formula  space group  case  theory  result  observed
Hf4C3N  Cmmm  -  DFT (PBEsol)  density of states within about 0.4 eV of the Fermi level 0.178 states/eV per atom  -
TiTaSi4  F222  -  DFT (PBEsol)  density of states within about 0.4 eV of the Fermi level 0.282 states/eV per atom  -
Hf2ZrCN2  P3m1  neutral Hf-site vacancy (next to 3 C and 3 N), 24-atom simulation cell  BLYP  density of states within about 0.4 eV of the Fermi level 0.169 states/eV per atom  -
Th3Tl5  Cmcm  Au-for-Tl substitution (site 2 of 3), 1 in every 20 substituted  DFT (r2SCAN)  density of states within about 0.4 eV of the Fermi level 0.564 states/eV per atom  -
Ba3TaTi2O9  P4/mmm  neutral O-site vacancy (site 4 of 4), 30-atom simulation cell  DFT (PBEsol)  density of states within about 0.4 eV of the Fermi level 0.324 states/eV per atom  -
Pt5NiGe3Si  Amm2  -  DFT (PBEsol)  density of states within about 0.4 eV of the Fermi level 0.403 states/eV per atom  -
ScGeSbTe4  R3m  Mg-for-Sb substitution, 1 in every 4 substituted  rVV10  density of states within about 0.4 eV of the Fermi level 0.139 states/eV per atom  -
PtPd2Bi3  R-3c  -  DFT (PBEsol)  density of states within about 0.4 eV of the Fermi level 0.504 states/eV per atom  -
Co3Au  Pm-3m  neutral Au-site vacancy, 32-atom simulation cell  DFT (PBEsol)  density of states within about 0.4 eV of the Fermi level 1.158 states/eV per atom; spin polarisation near the Fermi level -75.84 %; largest spin moment on one atom 1.869 μB  -
SrCd  Pm-3m  In substituting for Cd, 25% In  PBE+D3(BJ)  density of states within about 0.4 eV of the Fermi level 0.656 states/eV per atom  -
face-centered cubic Sc  -  -  DFT (PBEsol)  density of states within about 0.4 eV of the Fermi level 1.795 states/eV per atom; shear modulus (Hill average) 25.75 GPa; Young's modulus (Hill average) 66.74 GPa; elastic constant C11 74.22 GPa; elastic constant C12 44.75 GPa; elastic constant C44 37.41 GPa  Sc (P63/mmc): shear modulus 29.1 GPa (CRC handbook value), Young's modulus 75.2 GPa (298 K)
La2MnFeSi2  P-4m2  -  DFT-LDA  density of states within about 0.4 eV of the Fermi level 1.054 states/eV per atom; spin polarisation near the Fermi level -37.15 %; largest spin moment on one atom 1.773 μB  -